Calculated properties

When delta′-dititanium nitride is calculated with PBEsol, the lattice constant a is 4.108 Å, the lattice constant c is 8.775 Å, the density is 4.923 g/cm³, the mean distance to the nearest neighbour is 2.031 Å, the shortest distance from Ti to its first shell of neighbours is 2.031 Å and the longest distance from Ti to its first shell of neighbours is 2.060 Å. In experiments on Ti2N (I41/amd), a = 4.14, c = 8.805 Å (δ', 298 K, nominal composition, outside single-phase range). In experiments on Ti2N (P42/mnm), the density is 4.913 g/cm³ (X-ray density).

When ordered Sn0.3125Ge0.6875 (space group Pm) is calculated with r2SCAN, the lattice constant a is 7.299 Å, the lattice constant b is 4.213 Å, the lattice constant c is 13.83 Å, the density is 5.437 g/cm³, the mean distance to the nearest neighbour is 2.520 Å and the β of the conventional cell is 90.05 °.

We ran PBEsol on PbTi2SnO6 (space group P4/mmm) (at 3 GPa) and found that its lattice constant a is 3.888 Å, its lattice constant c is 7.774 Å, its density is 7.316 g/cm³, its mean distance to the nearest neighbour is 2.101 Å, its shortest distance from Sn to its first shell of neighbours is 2.735 Å and its longest distance from Sn to its first shell of neighbours is 2.749 Å.

We ran rev-vdW-DF2 on CdSnO2 (space group P4/nmm) and found that its lattice constant a is 4.053 Å, its lattice constant c is 8.006 Å, its density is 6.644 g/cm³ and its mean distance to the nearest neighbour is 2.241 Å.

We ran PBE+D3(BJ) on BiSb5Te9 (space group Cm) (-2.4% biaxial strain in the (001) plane) and found that its lattice constant a is 21.77 Å, its lattice constant b is 4.187 Å, its lattice constant c is 11.32 Å, its density is 6.994 g/cm³, its mean distance to the nearest neighbour is 3.014 Å and its shortest distance from Te to its first shell of neighbours is 2.969 Å.

We ran PBEsol on Cr2WHfN4 (space group P3m1) (-2% biaxial strain in the (0001) plane) (remark: doubtful) and found that its lattice constant a is 2.755 Å, its lattice constant c is 22.08 Å, its density is 11.95 g/cm³, its mean distance to the nearest neighbour is 2.065 Å, its shortest distance from Cr to its first shell of neighbours is 1.990 Å and its longest distance from Cr to its first shell of neighbours is 2.089 Å.

When hexagonal tungsten silicide (space group P6222) (-3.6% biaxial strain in the (0001) plane) is calculated with PBE, the lattice constant a is 4.446 Å, the lattice constant c is 6.826 Å, the density is 10.23 g/cm³, the mean distance to the nearest neighbour is 2.537 Å, the shortest distance from W to its first shell of neighbours is 2.557 Å and the longest distance from W to its first shell of neighbours is 2.617 Å. Measurements on unstrained WSi2 (CrSi2 type (C40), P6222) find a density of 10.12 g/cm³ (X-ray density). Measurements on unstrained WSi2 (hexagonal, P6222) find a = 4.614, c = 6.414 Å.

When Mo2SSeTe2 (space group P3m1) is calculated with PBE+D3(BJ), the lattice constant a is 3.351 Å, the lattice constant c is 12.97 Å, the density is 7.346 g/cm³ and the mean distance to the nearest neighbour is 2.556 Å.

We ran PBE+U on Cs2FeCoF6 (space group P-3m1) and found that its lattice constant a is 6.456 Å and its lattice constant c is 5.311 Å.

We ran PBEsol on ordered CuIn0.5Al0.5O2 (space group C2/m) and found that its lattice constant a is 11.50 Å, its lattice constant b is 3.048 Å, its lattice constant c is 5.410 Å, its density is 5.889 g/cm³, its mean distance to the nearest neighbour is 1.884 Å and its β of the conventional cell is 98.25 °.

When Pr2RhNi2Ga9 (space group Cmcm) is calculated with PBE, the lattice constant a is 13.09 Å, the lattice constant b is 7.618 Å and the lattice constant c is 9.616 Å.

When LuSc2N3 (space group Immm) is calculated with PBE, the lattice constant a is 3.254 Å, the lattice constant b is 4.615 Å, the lattice constant c is 9.767 Å, the density is 6.949 g/cm³ and the mean distance to the nearest neighbour is 2.273 Å.

We ran PBE+D3(BJ) on ordered W0.5Mo0.5S2 (space group P-3m1) (+1% biaxial strain in the (0001) plane) and found that its lattice constant a is 3.183 Å, its lattice constant c is 24.15 Å, its density is 6.393 g/cm³, its mean distance to the nearest neighbour is 2.410 Å, its shortest distance from W to its first shell of neighbours is 2.414 Å and its longest distance from W to its first shell of neighbours is 2.414 Å.

When AgCuAl (space group P3m1) (at 6 GPa) is calculated with r2SCAN, the lattice constant a is 2.770 Å, the lattice constant c is 6.367 Å, the density is 7.789 g/cm³, the mean distance to the nearest neighbour is 2.575 Å, the shortest distance from Ag to its first shell of neighbours is 2.703 Å and the longest distance from Ag to its first shell of neighbours is 2.770 Å.

We ran PBE on ZnMn2O4 (zinc manganese oxide) (space group Imma) (+1% biaxial strain in the (001) plane) and found that its lattice constant a is 5.924 Å, its lattice constant b is 6.032 Å, its lattice constant c is 8.606 Å, its density is 5.167 g/cm³, its mean distance to the nearest neighbour is 1.963 Å and its shortest distance from O to its first shell of neighbours is 1.915 Å. In experiments on unstrained ZnMn2O4 (hetaerolite, tetragonal, I41/amd), the density is 5.18 g/cm³ (specific gravity of mineral).

We ran PBEsol on Hf2Ti2AlN3 (space group P-3m1) (-0.75% biaxial strain in the (0001) plane) and found that its lattice constant a is 3.050 Å, its lattice constant c is 24.11 Å, its density is 8.920 g/cm³, its mean distance to the nearest neighbour is 2.232 Å, its shortest distance from N to its first shell of neighbours is 2.073 Å and its longest distance from N to its first shell of neighbours is 2.238 Å.

We ran r2SCAN on Mg3FeSi2O8 (space group Pmc21) (+1% biaxial strain in the (001) plane) and found that its lattice constant a is 6.077 Å, its lattice constant b is 4.797 Å, its lattice constant c is 10.15 Å, its density is 3.514 g/cm³, its mean distance to the nearest neighbour is 1.759 Å and its shortest distance from Mg to its first shell of neighbours is 2.043 Å.

When Ga (elemental gallium) (space group Cmce) is calculated with PBE, the lattice constant a is 4.573 Å, the lattice constant b is 7.746 Å, the lattice constant c is 4.585 Å, the density is 5.703 g/cm³, the mean distance to the nearest neighbour is 2.535 Å and the shortest distance from Ga to its first shell of neighbours is 2.535 Å. Experiment gives Ga (Cmce) a = 4.521, b = 7.662, c = 4.527 Å (293 K, on the paper's own axes) and a density of 5.93 g/cm³ (293 K).

When ordered InGa0.5Al0.5S3 (space group P-6m2) (at 0.5 GPa) is calculated with PBEsol, the lattice constant a is 3.940 Å, the lattice constant c is 15.27 Å, the density is 4.196 g/cm³, the mean distance to the nearest neighbour is 2.424 Å, the shortest distance from Ga to its first shell of neighbours is 2.275 Å and the longest distance from Ga to its first shell of neighbours is 2.494 Å.

When V3Se4 (space group C2/m) (-1% biaxial strain in the (001) plane) is calculated with PBEsol, the lattice constant a is 12.94 Å, the lattice constant b is 3.308 Å, the lattice constant c is 6.112 Å, the density is 6.582 g/cm³, the mean distance to the nearest neighbour is 2.453 Å and the shortest distance from V to its first shell of neighbours is 2.412 Å. As measured, V3Se4 (C2/m) has a = 13.247, b = 3.463, c = 6.204 Å (single crystal, single-crystal structure refinement, on the paper's own axes).

We ran PBEsol on trigonal potassium germanium fluoride (-0.75% uniaxial strain along [0001]) and found that its lattice constant a is 5.636 Å, its lattice constant c is 4.610 Å, its density is 3.467 g/cm³, its mean distance to the nearest neighbour is 2.045 Å, its shortest distance from Ge to its first shell of neighbours is 1.820 Å and its longest distance from Ge to its first shell of neighbours is 1.820 Å. In the lab, unstrained K2GeF6 (P-3m1) shows a = 5.62, c = 4.65 Å (Debye-Scherrer X-ray powder diffraction) and a density of 3.32 g/cm³.

We ran rev-vdW-DF2 on SnWSeTe3 (space group P3m1) and found that its lattice constant a is 3.607 Å, its lattice constant c is 14.50 Å, its density is 7.764 g/cm³, its mean distance to the nearest neighbour is 2.822 Å, its shortest distance from Sn to its first shell of neighbours is 2.700 Å and its longest distance from Sn to its first shell of neighbours is 2.700 Å.

We ran PBE on Sc5In2N7 (space group I4/mmm) (-1.5% uniaxial strain along [001]) and found that its lattice constant a is 3.241 Å, its lattice constant c is 31.75 Å, its density is 5.500 g/cm³, its mean distance to the nearest neighbour is 2.243 Å, its shortest distance from In to its first shell of neighbours is 2.292 Å and its longest distance from In to its first shell of neighbours is 2.332 Å.

We ran PBEsol on ordered Ge1.5Si1.5N4 (space group C2) and found that its lattice constant a is 9.399 Å, its lattice constant b is 6.663 Å, its lattice constant c is 6.601 Å, its density is 4.662 g/cm³, its mean distance to the nearest neighbour is 1.769 Å and its β of the conventional cell is 134.5 °.